First-principles data

MACE-MPA-0+D3(BJ) (machine-learned potential) run on InSBr (Pmn21, No. 31) finished: volume = 30.2 Å³/atom
PET-OMat-S (machine-learned potential) run on Rh (P63/mmc, No. 194) finished: volume = 14.1 Å³/atom [measured: Rh (Fm-3m): volume 13.75 Å³/atom (diffraction)]
PET-MAD-S 1.6+D3(BJ) (machine-learned potential) run on Be2Zn3Se4Te (Imm2) finished: volume = 21.1 Å³/atom
r2SCAN run on YNaO2 (C2/m) finished: volume = 13.8 Å³/atom [measured: YNaO2 (C2/c): volume 13.62 Å³/atom (diffraction)]
SOGGA11 run on SrCrF6 (R-3m) finished: volume = 16.3 Å³/atom [measured: volume 12.52 Å³/atom (diffraction)]
BLYP run on RuGe2 (C2/m, No. 12), -1% uniaxial strain along [100] finished: volume = 17.1 Å³/atom
LDA run on InAsS (P21/m, No. 11), +1.6% uniaxial strain along [100] finished: volume = 20.8 Å³/atom
r2SCAN run on LaLuAg2Cu2Zn6 (Imm2, No. 44) finished: volume = 17.2 Å³/atom
PET-OMat-S (machine-learned potential) run on zinc blende NiN finished: volume = 10.1 Å³/atom
HSE06 run on Rh2Fe3 (I4/mmm) finished: volume = 13.3 Å³/atom
r2SCAN run on zinc-blende MgSe (F-43m), -1.5% biaxial strain in the (001) plane finished: volume = 26.0 Å³/atom
MACE-MPA-0 (machine-learned potential) run on Co2PdSn4 (R-3m, No. 166), +0.75% biaxial strain in the (0001) plane finished: volume = 19.5 Å³/atom
r2SCAN run on SrMgS2O8 (R-3, No. 148), +3% biaxial strain in the (0001) plane finished: volume = 12.1 Å³/atom
r2SCAN run on MgBeZnTe3 (P3m1, No. 156) finished: volume = 28.2 Å³/atom
SevenNet-0+D3(BJ) (machine-learned potential) run on Rb2TiF4Cl2 (C2/m, No. 12) finished: volume = 20.9 Å³/atom
HSE06 run on CuIn2AsSe2 (I-4m2) finished: volume = 26.0 Å³/atom
PBEsol run on WZn2Ga (P4/mmm, No. 123) finished: volume = 14.1 Å³/atom
HSE03+SOC run on ordered Rb2S0.5Se0.5 (P4/mmm, No. 123), -1% biaxial strain in the (001) plane finished: volume = 41.0 Å³/atom
HSE06 run on LuMoO4Br (P-1, No. 2), +1.6% uniaxial strain along [001] finished: volume = 17.5 Å³/atom
PET-MAD-S 1.6+D3(BJ) (machine-learned potential) run on PoO2 (Fm-3m, No. 225), +1% biaxial strain in the (001) plane finished: volume = 13.6 Å³/atom [measured: unstrained PoO2 (Fm-3m): volume 15.33 Å³/atom (diffraction)]
r2SCAN run on GaAlB2P4 (Amm2) finished: volume = 15.8 Å³/atom
r2SCAN+rVV10 run on Ba5Sb2P2 (Cc, No. 9) finished: volume = 36.4 Å³/atom
HSE06 run on HfPtGa (P-6m2, No. 187) finished: volume = 17.2 Å³/atom
PET-OMat-S (machine-learned potential) run on AlNbO4 (F-43m, No. 216) finished: volume = 24.4 Å³/atom
PBEsol+D3(BJ) run on ordered Sb2S0.5Se0.5Te2 (Cm, No. 8) finished: volume = 27.9 Å³/atom
HSE06 run on Cu3AsTe4 (I-42m) finished: volume = 26.7 Å³/atom
HISS+SOC run on HfPdAgAl (F-43m) finished: volume = 16.9 Å³/atom
HSE06 run on BaAgSn (P63/mmc) finished: volume = 33.5 Å³/atom
LDA run on Ga3Bi3Te4Se2 (P-1, No. 2) finished: volume = 27.5 Å³/atom
PET-MAD-S 1.6 (machine-learned potential) run on Hg3Cd5S5Se3 (P3m1) finished: volume = 26.9 Å³/atom
PET-OMat-S (machine-learned potential) run on LiGaO2 (I41/amd, No. 141) finished: volume = 9.0 Å³/atom [measured: LiGaO2 (Pna21): volume 10.75 Å³/atom (diffraction)]
HSE06 run on LaAlSn (P-6m2) finished: volume = 26.5 Å³/atom